Computed values

Q: What does MACE-MPA-0 (machine-learned potential) give for a sheet of Pb2SSe?
A: The average in-plane Young's modulus Y2D is 31.63 N/m.

Q: What does GFN1-xTB (tight binding) give for monoclinic In6P5As (Cm, #8) (+2% strain along the [001] axis, no transverse cell relaxation)?
A: The elastic strain energy is 3.295 meV per atom and the tension-positive uniaxial stress is 1.961 GPa.

Task: estimate the r2SCAN meta-GGA result for monoclinic GeSi7 (Pm, #6).
Answer: volume 20.4 Å3/atom

Task: estimate the PBEsol+D3(BJ) result for monoclinic CdIn2Se2Te2 (C2, #5) (ε_[100] = -3%, uniaxial).
Answer: directional harmonic mean hole mass ⟨1/mh*⟩⁻¹ 0.106 m_e, elastic strain energy 5.484 meV per atom and tension-positive uniaxial stress -1.999 GPa

Task: estimate the DFT (PBEsol) result for HfSi5C5Sn (P3m1).
Answer: mean density of states in a window of roughly ±0.4 eV centred on EF 0.161 states/eV per atom

Q: What does DFT (PBEsol) give for tetragonal Cu2CdSiTe4 (I-42m, #121) (P = 4 GPa)?
A: The average electron effective mass is 0.19 m_e.

Q: What does PET-MAD-S 1.6 (machine-learned potential) give for monoclinic In2GaAsSb2 (C2, #5) (C2 ordered phase, 56% dissimilar pairs)?
A: The ΔHf is -0.02 eV per atom.

Task: estimate the MEAM (force field) result for tetragonal MnFe4 (I4/mmm, #139) (biaxially strained by +2% in the (001) plane) (remark: doubtful: it relaxed to a cell whose proportions differ from the given one's by over 8%).
Answer: elastic strain energy 2.434 meV per atom and average in-plane normal stress (+ tensile, − compressive) 1.316 GPa

Task: estimate the DFT (PBE) result for Ba2In2O5 (Ima2).
Answer: length of lattice vector a 16.84 Å, cell length b 6.221 Å, cell length c 6.045 Å, mass density 6.127 g/cm^3, average nearest-neighbor distance 2.238 Å and smallest first-neighbour distance of barium 2.666 Å
When it is measured, a = 16.754, b = 6.105, c = 5.973 Å (diffraction, on the paper's own axes).

Task: estimate the DFT-LDA result for TaO2F (P42/mmc) (+3% biaxial strain in the (001) plane).
Answer: elastic strain energy 38.78 meV per atom and average in-plane normal stress (+ tensile, − compressive) 13.50 GPa

Q: What does DFT (PBE) give for trigonal SnSi4C5 (P3m1, #156)?
A: The computed minimum vertical band gap is 2.394 eV.

Task: estimate the MACE-MPA-0 (machine-learned potential) result for TaNb3O8 (C2/m) (at 5 GPa).
Answer: volume 11.9 Å3/atom